First-principles data

trigonal Ru-Cu-Al compound RuCuAl4 (P3m1, No. 156) was studied in LDA, where its calculated band gap equals 0.00 eV.
monoclinic SbAsTe2Se (Cm, No. 8) was studied in mTASK, where its calculated band gap equals 0.48 eV.
Within sX-LDA, rhombohedral SiP (R-3m, No. 166) (biaxially strained by -2% in the (0001) plane) is found to have a calculated band gap of 0.71 eV. Experimentally, unstrained SiP (Cmc21) has a band gap of 1.71 eV.
Within r2SCAN0, rhombohedral Al7P2AsSb4 (R3m, No. 160) is found to have a calculated band gap of 1.93 eV.
monoclinic Ba-Ca-Au-Zn compound BaCaAu2Zn2 (C2/m, No. 12) was studied in HSE06, where its calculated band gap equals 0.00 eV.
Within r2SCAN0, orthorhombic manganese oxide (MnO) (Cmc21, No. 36) is found to have a calculated band gap of 3.06 eV. In experiments on MnO (Fm-3m), the band gap is 4.13 eV (powder, UV-vis spectroscopy).
Within optB86b-vdW, rhombohedral indium gallium nitride (InGaN2) (R3m, No. 160) (biaxially strained by -1% in the (0001) plane) is found to have a calculated band gap of 0.20 eV. In the lab, In0.5Ga0.5N (alloy, wurtzite, P63mc) shows a band gap of 1.75 eV (film, 295 K, optical absorption).
Within AM05, Ta2V3C2N3 (P3m1) is found to have a calculated band gap of 0.00 eV.